{"formula": "CuHg₂GaSe₄", "sg": "I-42m", "xc": "r²SCAN", "compression modulus [GPa]": 58}
{"formula": "Y₃RuCu₂", "sg": "P4/mmm", "xc": "r²SCAN", "ρ [g/cm3]": 6.71, "ΔE vs. competing phases [meV/atom]": 6, "cohesive energy Ec [eV/atom]": 4.69, "density of states at the Fermi level [per eV per atom]": 0.57}
{"formula": "Ta₂Se(0 0 1)", "sg": "C2/m", "xc": "RPBE", "adsorption energy of atomic oxygen at the GGA-RPBE level [eV]": -0.82}
{"formula": "Lu2IrGa8", "sg": "P4/mmm", "xc": "r²SCAN", "ρ [g/cm3]": 9.32, "ΔE vs. competing phases [meV/atom]": 9, "cohesive energy Ec [eV/atom]": 4.03, "density of states at the Fermi level [per eV per atom]": 0.33}
{"formula": "Ag₂CdSnSe₂S₂", "sg": "C2", "xc": "HSE06", "Nv*K* for holes (HSE06)": 1.0, "smallest principal hole effective mass (HSE06) [mₑ]": 0.78, "HSE06 hole effective mass along the heaviest direction [mₑ]": 0.88, "minimum vertical separation between the two highest valence bands near the VBM (HSE06) [eV]": 0.05, "assured hole Fermi surface complexity factor (HSE06)": 1.0, "assured hole density-of-states effective mass (HSE06) [mₑ]": 0.84}
{"formula": "Rb₄SnO₄(1 0 -1)", "sg": "P-1", "xc": "r²SCAN", "electron affinity (semilocal DFT) [eV]": 0.35, "ionisation energy I at the semilocal level [eV]": 3.14}
{"formula": "Ga₁₆Ge₈OS₇(1 0 1)", "sg": "I-4", "xc": "r²SCAN", "remark": "may be polar", "surface formation energy [J/m²]": 0.7}
{"formula": "In₇Sb₂₄AsS₄₈", "sg": "Cm", "xc": "HSE06+D3", "calculated electronic band gap Eg with SOC included [eV]": 1.67, "ρ [g/cm3]": 4.55, "ΔE vs. competing phases [meV/atom]": 120}
{"formula": "MnCo3", "sg": "Fm-3m", "case": "(110) surface, slab: large", "xc": "RPBE", "adsorption energy of atomic oxygen at the GGA-RPBE level [eV]": -0.433, "OOH adsorption energy (RPBE) [eV]": 3.13, "DFT-RPBE adsorption energy of atomic oxygen minus that of OOH [eV]": -3.56}
{"formula": "YSi3", "sg": "I4/mmm", "xc": "revTPSS", "ΔEf [eV/atom]": -0.5}
{"formula": "Mo₂₄IrSi₇", "sg": "Im-3", "xc": "r²SCAN", "average volume per atom [A^3/atom]": 15}
{"formula": "Ag4AlF7", "sg": "C2/m", "xc": "HSE06", "calculated energy band gap [eV]": 2.4}
{"formula": "Mg2GeS4", "sg": "Pnma", "case": "neutral S vacancy", "xc": "r²SCAN", "vacancy-induced Δμ_tot [Bohr magnetons]": 0.00}
{"formula": "Ni2CoSe4", "sg": "C2/m", "xc": "r²SCAN", "average volume per atom [A^3/atom]": 17}
{"formula": "BaSe₂S(0 0 1)", "sg": "P2₁", "xc": "r²SCAN", "surface formation energy [J/m²]": 0.4}
{"formula": "Ti₂NbC₃", "sg": "P-3m1", "xc": "r²SCAN", "average volume per atom [A^3/atom]": 11}
{"formula": "ZnZrN₂(0 0 1)", "sg": "I4₁/amd", "xc": "r²SCAN", "surface formation energy [J/m²]": 1.0}
{"formula": "Hf₂SnO₅", "sg": "Cmmm", "xc": "r²SCAN", "ρ [g/cm3]": 8.35, "cohesive energy Ec [eV/atom]": 6.72}
{"formula": "Cs₂CeO₃", "sg": "Cmc2₁", "xc": "HSE06", "calculated energy band gap [eV]": 4.0}
{"formula": "Fe₃NiAs₄(1 0 -1)", "sg": "Pm", "xc": "r²SCAN", "remark": "on the first side of (10−1), C next to Fe, O to As and Fe", "r2SCAN E_act for CO₂_ads dissociation [eV]": 1.18, "ΔE‡_diss from CO₂(g) (r²SCAN) [eV]": 0.997, "final-state energy for CO₂ dissociation onto adjacent sites (r2SCAN) [eV]": 0.02, "TS energy for CO₂ bond scission calculated with the r2SCAN meta-GGA [eV]": 1.00}
{"formula": "ordered ZnTe₀.₇₅Se₀.₂₅", "sg": "P-43m", "case": "Li in an interstitial position (Liᵢ)", "xc": "a hydrogen-like model (on r2SCAN+rVV10's band mass)", "remark": "a hydrogen-like estimate", "donor ionization energy ΔED from the conduction band edge [eV]": 0.02, "energy separation between the deepest defect level and the nearest band edge [eV]": 0.02}
{"formula": "HoCu₄Cd", "sg": "F-43m", "measured": "volume 15.75 Å³/atom (diffraction)", "xc": "r²SCAN", "average volume per atom [A^3/atom]": 15}
{"formula": "ZnMoO4", "sg": "P2/c", "measured": "ZnMoO4 (P-1): formation enthalpy -1139.7 kJ/mol", "xc": "HSE06", "ΔEf [eV/atom]": -1.8}
{"formula": "Ho2MgGe2", "sg": "P4/mbm", "case": "(310) surface", "xc": "r²SCAN", "workfunction [eV]": 3.7}
{"formula": "AgPS", "sg": "Pnma", "xc": "G0W0 with spin-orbit coupling", "calculated energy band gap [eV]": 1.0}
{"formula": "GaAl3As4", "sg": "I-42m", "measured": "Ga0.25Al0.75As (alloy, F-43m): band gap 2.0 eV (300 K, indirect, Schottky barrier photoresponse)", "xc": "HSE06", "calculated energy band gap [eV]": 2.1}
{"formula": "LaIr₂Zn₂", "sg": "I4/mmm", "xc": "r²SCAN", "ΔEf [eV/atom]": -0.5}
{"formula": "Ag₈Hf₃Zr(PO₄)₈", "sg": "P-1", "xc": "r2SCANh", "calculated energy band gap [eV]": 4.3}
{"formula": "CsSCN", "sg": "Pnma", "measured": "density 2.98 g/cm³ (orthorhombic)", "xc": "r2SCAN+rVV10", "ρ [g/cm3]": 3.12, "ΔE vs. competing phases [meV/atom]": 9, "cohesive energy Ec [eV/atom]": 4.67}
{"formula": "Pt2Al", "sg": "Pmma", "xc": "r²SCAN", "compression modulus [GPa]": 228}
{"formula": "YTiSbO₆", "sg": "Pna2₁", "xc": "HSE06", "calculated energy band gap [eV]": 4.4}
{"formula": "Pt₅Te₄", "sg": "P2₁/c", "xc": "LDA", "average volume per atom [A^3/atom]": 21}